Q: What does PBEsol+DMFT give for rhombohedral IrV<sub>3</sub>GeSi<sub>3</sub> (R3)?
A: The largest long-lived d-shell local moment in the paramagnetic state is 0.283 μB, the largest instantaneous d-shell magnetic moment is 1.885 μB and the quasi-particle mass in units of the bare band mass is 1.274.

Q: What does PET-OMat-S (machine-learned potential) give for orthorhombic Nb-Mo-Al compound NbMoAl (Imma)?
A: The formation energy is -0.17 eV/atom.

Task: estimate the AM05 result for tetragonal ZrCoNiSi<sub>2</sub> (zirconium cobalt nickel silicide) (I-4m2).
Answer: DOS within ~0.2 eV of E<sub>F</sub> 0.776 states/eV per atom, spin polarization P close to the Fermi level 4.62 % and maximum site-projected spin moment 0.124 μB

Task: estimate the PBEsol result for ZrNi2Si2 (I4/mmm).
Answer: e-ph resistivity at 300 K (I ∥ ab) 15.49 micro-ohm cm, phonon-limited resistivity along the c axis at 300 K 8.677 micro-ohm cm, λ 0.280 and electron mean free path λ (300 K) 8.557 nm

Task: estimate the HSE06+D3(BJ) result for H4SnP2F2 (C2/m).
Answer: formation energy -0.67 eV/atom

Q: What does LDA give for chalcopyrite CdGeP<sub>2</sub> (I-42d) ((110) in-plane biaxial strain of -3%) (remark: without LO-TO splitting)?
A: The highest optical phonon frequency at Γ is 407 cm^-1.

Q: What does r2SCAN give for CsRb3Cu2O4 (Amm2)?
A: The atomic volume is 23.5 Å^3/atom.

Q: What does PBEsol give for Ba2AuN (R3m) (remark: doubtful)?
A: The electron effective mass m* is 0.23 mₑ.

Experimentally, Ba3SrNb2O9 (P63/mmc) has a volume of 16.33 Å³/atom (diffraction).
Q: What does SevenNet-0 (machine-learned potential) give for trigonal Ba<sub>3</sub>SrNb<sub>2</sub>O<sub>9</sub> (barium strontium niobium oxide) (P-3m1)?
A: The atomic volume is 16.4 Å^3/atom.

Task: estimate the PET-OMat-S (machine-learned potential) result for Rh2PtCuAl4 (R-3m).
Answer: bulk elastic modulus 170 GPa

Q: What does PET-OMat-S+D3(BJ) (machine-learned potential) give for rhombohedral Sr<sub>2</sub>SSe (R3m)?
A: The energy per atom referenced to the P4/mmm structure is 74.92 meV per atom.

Q: What does PET-MAD-S 1.6+D3(BJ) (machine-learned potential) give for MgZn4Se2Te3 (R3m)?
A: The formation energy is -0.78 eV/atom.

In the lab, MnPt (P4/mmm) shows a volume of 14.66 Å³/atom (diffraction).
Task: estimate the PBEsol result for orthorhombic Mn-Pt compound MnPt (Pmma) (remark: not the ground state).
Answer: atomic volume 14.5 Å^3/atom

Task: estimate the WC result for trigonal V-Mo-Co compound VMo<sub>2</sub>Co<sub>9</sub> (P-3m1).
Answer: DOS within ~0.4 eV of E<sub>F</sub> 0.963 states/eV per atom

Q: What does PET-OMat-S (machine-learned potential) give for hexagonal LaCuSi (lanthanum copper silicide) (P6<sub>3</sub>/mmc) (-1.5% [11-20] uniaxial strain)?
A: The strain energy is 1.812 meV per atom and the uniaxial stress σ (positive in tension) is -1.726 GPa.

Task: estimate the LAK result for rhombohedral Ni<sub>3</sub>Se<sub>2</sub> (R32).
Answer: DOS within ~0.2 eV of E<sub>F</sub> 0.423 states/eV per atom